tetragonal RhCo4 in I4/m, #87 by TASK → electronic DOS in a window of about ±0.2 eV centered on the Fermi energy 0.898 states/eV per atom, spin polarization near the Fermi level -72.36 %, maximum spin magnetic moment on a single atom 1.961 Bohr magnetons
orthorhombic Ti2Ni7 in Fmmm, #69 by HSE06 hybrid DFT → electronic DOS in a window of about ±0.2 eV centered on the Fermi energy 0.545 states/eV per atom
hexagonal Sc6PtS2 in P-62m, #189 by HISS+SOC → electronic DOS in a window of about ±0.2 eV centered on the Fermi energy 0.639 states/eV per atom
tetragonal Rb2VBr5 in I4mm, #107 by mBEEF (remark: doubtful: the average over energy may be far from the value at the Fermi level itself, and can even change the other way) → electronic DOS in a window of about ±0.2 eV centered on the Fermi energy 0.697 states/eV per atom
ScZr2Au3Al3 in Amm2, +1% biaxial strain in the (001) plane by DFT-LDA → electronic DOS in a window of about ±0.2 eV centered on the Fermi energy 0.427 states/eV per atom, strain energy 2.478 meV per atom, average in-plane stress (tensile positive) 2.129 GPa
cubic LiCo2Si in Fm-3m, #225 by WC → electronic DOS in a window of about ±0.2 eV centered on the Fermi energy 0.632 states/eV per atom, ⟨vF⟩ 3.614 10⁵ m/s
CoPd5 in P-6m2 by vdW-DF → electronic DOS in a window of about ±0.2 eV centered on the Fermi energy 1.431 states/eV per atom, spin polarization near the Fermi level -34.20 %, maximum spin magnetic moment on a single atom 1.984 Bohr magnetons
Mg4Pt2PdZn in R-3m by HISS → electronic DOS in a window of about ±0.2 eV centered on the Fermi energy 0.264 states/eV per atom
AgSn2InTe4 in P2/m by HSE06 hybrid DFT → electronic DOS in a window of about ±0.2 eV centered on the Fermi energy 0.330 states/eV per atom
trigonal AcFeO6Br in P312, #149 by r2SCAN meta-GGA (remark: doubtful: the run may have ended in a false, metastable or unconverged electronic or spin state) → electronic DOS in a window of about ±0.2 eV centered on the Fermi energy 0.441 states/eV per atom, spin polarization near the Fermi level -4.64 %, maximum spin magnetic moment on a single atom 2.725 Bohr magnetons
orthorhombic CoPdNi in Imm2, #44, (001) plane strained biaxially by +1.6% by GGA-PBEsol → electronic DOS in a window of about ±0.2 eV centered on the Fermi energy 0.962 states/eV per atom, ⟨vF⟩ 3.117 10⁵ m/s, spin polarization near the Fermi level -69.80 %, maximum spin magnetic moment on a single atom 1.873 Bohr magnetons, MAE (positive for easy axis) 0.020 meV per atom, magneto-crystalline anisotropy energy (MAE) per volume (positive values favour an easy axis) 0.260 MJ/m³
L12 Fe3Ga in Pm-3m, #221, under uniaxial strain of -0.75% in the [111] direction by WC → electronic DOS in a window of about ±0.2 eV centered on the Fermi energy 0.602 states/eV per atom, ⟨vF⟩ 2.830 10⁵ m/s, spin polarization near the Fermi level 4.04 %, maximum spin magnetic moment on a single atom 2.211 Bohr magnetons [experiment: unstrained Fe3Ga (Fm-3m): ordered moment = 2.5 μB (for Fe)]
orthorhombic Ti3Pd2PtGe2Si in Amm2, #38, under uniaxial strain of +3% in the [001] direction by rSCAN → electronic DOS in a window of about ±0.2 eV centered on the Fermi energy 0.434 states/eV per atom
CsCl-type CoSi, (001) plane strained biaxially by -1.5% by DFT-LDA → electronic DOS in a window of about ±0.2 eV centered on the Fermi energy 0.888 states/eV per atom, ⟨vF⟩ 2.754 10⁵ m/s, spin polarization near the Fermi level -36.34 %, maximum spin magnetic moment on a single atom 0.329 Bohr magnetons
hexagonal V2MoCrN4 in P-6m2, #187 by AM05 → electronic DOS in a window of about ±0.2 eV centered on the Fermi energy 0.500 states/eV per atom
orthorhombic PdCu5Sn2 in Pmm2, #25 by mBEEF → electronic DOS in a window of about ±0.2 eV centered on the Fermi energy 0.297 states/eV per atom